r2SCAN gives fluorite-type PtAl2 (space group Fm-3m) a lattice parameter a of 5.905 Å, a crystallographic density Dx of 8.036 g/cc, a mean NN distance of 2.557 Å, a shortest Al nearest-neighbour distance of 2.557 Å and a maximum distance from Al to its first-shell neighbors of 2.557 Å. Experimentally, it has a = 5.912 Å (anti-CaF2 type, powder XRD with LaB6 standard) and a density of 7.963 g/cm³ (X-ray).
r2SCAN gives Rb₂Zn₂OSe₂ (space group C2/m, no. 12) a lattice parameter a of 12.35 Å, a lattice parameter b of 4.079 Å, a c lattice constant of 7.820 Å, a crystallographic density Dx of 4.693 g/cc, a mean NN distance of 2.369 Å and a conventional-cell β of 121.3 deg.
HSE06 predicts that CoSnCl₅F (space group P1, no. 1) has a lattice parameter a of 6.047 Å, a lattice parameter b of 6.087 Å, a c lattice constant of 6.403 Å, a crystallographic density Dx of 3.515 g/cc, a mean NN distance of 2.299 Å and a shortest Co nearest-neighbour distance of 2.099 Å.
r2SCAN+D3(BJ) predicts that InGa2Te2Se (space group Cm) (-3% biaxial strain in the (001) plane) has a lattice parameter a of 16.93 Å, a lattice parameter b of 3.948 Å, a c lattice constant of 11.64 Å, a crystallographic density Dx of 5.388 g/cc, a mean NN distance of 2.553 Å and a shortest Se nearest-neighbour distance of 2.463 Å.
r2SCAN+rVV10 predicts that SnTi₂S₅Se (space group Cm, no. 8) has a lattice parameter a of 13.41 Å, a lattice parameter b of 3.532 Å, a c lattice constant of 8.448 Å, a crystallographic density Dx of 3.910 g/cc, a mean NN distance of 2.424 Å and a conventional-cell β of 105.5 deg.
r2SCAN+rVV10 predicts that Hf₃Se₃S₂Te (space group P1, no. 1) has a lattice parameter a of 6.485 Å, a lattice parameter b of 6.486 Å, a c lattice constant of 7.309 Å, a crystallographic density Dx of 6.933 g/cc and a mean NN distance of 2.617 Å.
r2SCAN predicts that NiAs-type TiSe ((112̄0)-plane biaxial strain: +2%) has a lattice parameter a of 3.464 Å, a c lattice constant of 6.881 Å, a crystallographic density Dx of 6.004 g/cc, a mean NN distance of 2.618 Å, a shortest Ti nearest-neighbour distance of 2.618 Å and a maximum distance from Ti to its first-shell neighbors of 2.637 Å. As measured, unstrained TiSe (hP4, P63/mmc) has a = 3.57 Å.
r2SCAN predicts that Ta₃Nb₄ (space group I4/mmm, no. 139) has a lattice parameter a of 3.307 Å, a c lattice constant of 23.09 Å, a crystallographic density Dx of 12.02 g/cc, a mean NN distance of 2.858 Å, a shortest Ta nearest-neighbour distance of 2.861 Å and a maximum distance from Ta to its first-shell neighbors of 2.868 Å.
r2SCAN gives monoclinic Cu₂GeS₃ ((001)-plane biaxial strain: +0.75%) a lattice parameter a of 6.471 Å, a lattice parameter b of 11.29 Å, a c lattice constant of 6.420 Å, a crystallographic density Dx of 4.437 g/cc, a mean NN distance of 2.255 Å and a shortest Ge nearest-neighbour distance of 2.217 Å. Experimentally, Cu2GeS3 (Cc) has a = 5.3 Å (on the paper's own axes). Experimentally, unstrained Cu2GeS3 (Cc) has a density of 4.36 g/cm³.
r2SCAN gives Ru₄RhPt (space group P6̄m2, no. 187) a lattice parameter a of 2.718 Å, a c lattice constant of 13.00 Å, a crystallographic density Dx of 14.03 g/cc and a mean NN distance of 2.618 Å.
r2SCAN predicts that Mg2Zn3O5 (space group I-4m2) (-3% biaxial strain in the (001) plane) has a lattice parameter a of 3.132 Å, a c lattice constant of 23.69 Å, a crystallographic density Dx of 4.642 g/cc, a mean NN distance of 1.959 Å, a shortest Zn nearest-neighbour distance of 1.966 Å and a maximum distance from Zn to its first-shell neighbors of 1.973 Å.
r2SCAN gives Heusler Co₂MnSb (space group Fm3̄m, no. 225) (at 3 GPa) a lattice parameter a of 5.942 Å, a crystallographic density Dx of 9.327 g/cc, a mean NN distance of 2.573 Å, a shortest Co nearest-neighbour distance of 2.573 Å, a maximum distance from Co to its first-shell neighbors of 2.573 Å and a ΔV/V0 of -1.592 %.